Computed values

Q: What does GGA-PBEsol give for the (11-20) AlCu surface [R-3m] (4.1 Å slab)?
A: The surface energy is 1.48 J/m2.

Task: estimate the GGA-PBEsol result for trigonal lithium niobate.
Answer: elastic constant C44 61.68 GPa, Poisson's ratio (Hill average) 0.258, longitudinal speed of sound in a polycrystal 6.636 km/s, transverse speed of sound in a polycrystal 3.792 km/s and elastic Debye temperature 572.8 K
Experimentally, it has a C44 of 60 GPa (trigonal, 298 K), a Poisson's ratio of 0.25, a longitudinal speed of sound of 7340 m/s (single crystal, along transducer thickness), a transverse speed of sound of 3600 m/s, or 3.6 km/s (single crystal, quasi-shear wave, about 5 deg from Z axis in Y-Z plane) and a Debye temperature of 560 K (hexagonal, single crystal).

Q: What does rigid-ion Morse (force field) give for TiSiO4 (titanium orthosilicate) [F-43m]?
A: The bulk modulus is 109 GPa.

Q: What does GGA-PBEsol give for ordered Al0.5Ga0.5N [P3m1]?
A: The lattice constant a is 3.147 Å and the lattice constant c is 10.18 Å.

Task: estimate the GGA-PBEsol result for Cu substituting for Co in RuCoPtNi [P4mm] (12.5% Cu) (remark: doubtful).
Answer: net spin moment of the cell 6.312 μB

Task: estimate the WC result for the (110) AlNiPdMn surface [P4mm] (8.3 Å slab).
Answer: density of states within about 0.2 eV of the Fermi level 0.453 states/eV per atom, spin polarisation near the Fermi level -10.85 % and largest spin moment on one atom 4.216 μB

Task: estimate the GGA-PBEsol result for the (10-10) surface of SnC (tin carbide) [P6_3mc] (film thickness: 6.2 Å, termination: H).
Answer: calculated smallest direct gap 2.115 eV

Q: What does r²SCAN give for neutral interstitial O in MoZrSe4 [P-6m2] (24 atoms per supercell)?
A: The density of states within about 0.4 eV of the Fermi level is 0.102 states/eV per atom.

Q: What does r²SCAN give for a neutral Ca antisite on the Pd site (next to 6 Ca and 3 Pb) in PbPdCa [P-62m] (27 atoms per supercell)?
A: The mean outward shift of the defect site's first shell of neighbours is 0.184 Å and the largest shift of a host atom is 0.487 Å.

Task: estimate the GGA-PBEsol result for beta-tungsten monoboride.
Answer: lattice constant a 3.154 Å, lattice constant b 8.449 Å and lattice constant c 3.083 Å
As measured, it has a = 3.135, b = 8.454, c = 3.066 Å (on the paper's own axes).

Q: What does AM05 give for the (001) SnK2Te3 surface [Cmce] (4.4 Å slab) (remark: doubtful: it includes the strain energy of another functional's geometry)?
A: The surface energy is 0.18 J/m2.

Q: What does revPBE give for NbTaLi2O6 [R-3]?
A: The hole mass (harmonic mean over directions) is 1.886 m_e.

Q: What does DFT-LDA give for a two-dimensional crystal of 1T-titanium diselenide [P-3m1] (1-layer slab) (remark: doubtful: it includes the strain energy of another functional's geometry)?
A: The energy of formation is -1.08 eV/atom.

Q: What does LAK give for RuAl [R-3m]?
A: The density of states within about 0.4 eV of the Fermi level is 0.710 states/eV per atom.

Q: What does PBE0@PBE give for zinc-blende gallium nitride [F-43m]?
A: The calculated band gap is 3.87 eV.
When GaN (F-43m) is measured, the band gap is 3.24 eV (zincblende, 300 K, direct).

Q: What does PET-OMAD-S (machine-learned potential) give for SnGeSTe [R3m] (remark: without LO-TO splitting)?
A: The top optical phonon is 202 cm-1.